First-principles data

Q: What does rev-vdW-DF2 give for MoSi2-type Ti2Pd (-2.25% uniaxial deformation along [100]) (remark: without LO-TO splitting)?
A: The highest Γ-point phonon frequency is 312 cm-1.

Task: estimate the PBEsol result for ordered Zr2Si0.5Ge0.5 in Imma, no. 74.
Answer: mean atomic volume 19.3 Å^3/atom

Q: What does HSE12s give for HfZrGe2O8 in I-4, no. 82?
A: The theoretical energy gap is 6.32 eV.

Task: estimate the r2SCAN+D3(BJ)-ATM+SOC result for Rb4H4TeSSe2 in Cm.
Answer: hole effective mass (harmonic mean over directions) 0.932 m₀

Q: What does r2SCAN give for Ta2V3Ni in R-3m, no. 166?
A: The electronic density of states near the Fermi level (within about 0.2 eV) is 1.075 states/eV per atom, the intraband plasma frequency ωp (isotropic average) is 3.584 eV, the ωp (basal plane) is 3.611 eV, the intraband plasma energy for polarisation parallel to the c axis is 3.530 eV, the ρ × λ (directional average) is 10.72 10⁻¹⁶ Ω m² and the basal-plane resistivity scaling figure of merit (ρ0λ) is 10.72 10⁻¹⁶ Ω m².

Q: What does r2SCAN+D3(BJ) give for Hg3Ga3Te2SeI3 in P31m, no. 157?
A: The hole effective mass (harmonic mean over directions) is 0.339 m₀, the highest zone-center phonon frequency of the computed cell is 256.1 cm-1 and the energy relative to the composition-weighted average of HgGaTeI and HgGaSeI in their P3m1 forms is -0.909 meV per atom.

Task: estimate the HSE06 result for Cu3AuN in Pm-3m.
Answer: E_form 0.23 eV atom⁻¹

Task: estimate the HSE06 result for GaB3N4 in Pm.
Answer: E_form -0.76 eV atom⁻¹

Q: What does r2SCAN+D3(BJ)+SOC give for ZnTe in F-43m, no. 216 (-1% isotropic strain within the (001) plane)?
A: The energy relative to the unstrained structure is 1.237 meV per atom and the ⟨σ∥⟩ (tension positive) is -0.714 GPa.

Q: What does PET-OMAD-S (machine-learned potential) give for Zr2MoPt in Fm-3m, no. 225?
A: The mean atomic volume is 17.8 Å^3/atom.

Task: estimate the r2SCAN+D3(BJ)-ATM result for CdHg2MgTe4 in I-4, no. 82.
Answer: electron effective mass 0.08 m₀

Q: What does HSE06 give for RbNaMgCl4 in I4mm, no. 107 (remark: doubtful: it includes the strain energy of another functional's geometry)?
A: The E_form is -1.96 eV atom⁻¹.

Q: What does SOGGA give for kesterite Ag2ZnSnTe4 (+1.5% isotropic strain within the (001) plane)?
A: The energy relative to the unstrained structure is 1.883 meV per atom and the ⟨σ∥⟩ (tension positive) is 0.659 GPa.

Task: estimate the PBEsol result for Be2CdZnS4 in P3m1.
Answer: lowest zone-center optical phonon frequency (negative if imaginary) 43.59 cm-1, average electronic part of the relative permittivity 5.865, static refractive index n(0) averaged over directions 2.422 and birefringence (ne − no) 0.110

Q: What does HSE06 give for Ca2AlTaO6 in Fm-3m, no. 225?
A: The E_form is -3.13 eV atom⁻¹.

Q: What does LDA give for rock-salt ScSe in Fm-3m, no. 225 (+2% isotropic strain within the (001) plane)?
A: The electronic density of states near the Fermi level (within about 0.2 eV) is 0.611 states/eV per atom, the average electron speed at the Fermi level is 6.468 10⁵ m/s, the energy relative to the unstrained structure is 11.58 meV per atom and the ⟨σ∥⟩ (tension positive) is 4.707 GPa.

Q: What does r2SCAN+rVV10 give for W2SnSe3S2Te in Cm, no. 8?
A: The energy relative to the composition-weighted average of W2SnS5Te and W2SnSe5Te in their Cm forms is -3.788 meV per atom.

Task: estimate the PET-OMat-S (machine-learned potential) result for CoPdZn10 in C2/m.
Answer: E_form -0.13 eV atom⁻¹

Q: What does HSE06 give for Ca2TlIO6 in R3?
A: The mean atomic volume is 15.6 Å^3/atom.

In the lab, Zr3GeO8 (I-42m) shows a volume of 10.91 Å³/atom (diffraction).
Q: What does PET-OMAD-S (machine-learned potential) give for Zr3GeO8 in I-42m, no. 121?
A: The mean atomic volume is 10.8 Å^3/atom.

Q: What does r2SCAN+D3(BJ) give for AgCuSc2S4 in I-42m, no. 121?
A: The E_form is -1.37 eV atom⁻¹.

Task: estimate the PET-OMAD-S (machine-learned potential) result for RbMgInBr6 in P312, no. 149.
Answer: Voigt–Reuss–Hill shear modulus 6.98 GPa, Hill Young's modulus EH 18.21 GPa, elastic stiffness constant C11 30.39 GPa, elastic stiffness constant C12 13.50 GPa, elastic stiffness constant C13 7.23 GPa and elastic stiffness constant C33 24.67 GPa

Q: What does HSE06 give for VCrIr3Mn3 in P-6m2, no. 187 (+1% uniaxial deformation along [11-20]) (remark: doubtful: the cell isn't fully relaxed)?
A: The theoretical energy gap is 0.00 eV.

Q: What does SCAN0 give for Li4SrSb2 in R-3m, no. 166?
A: The theoretical energy gap is 2.05 eV.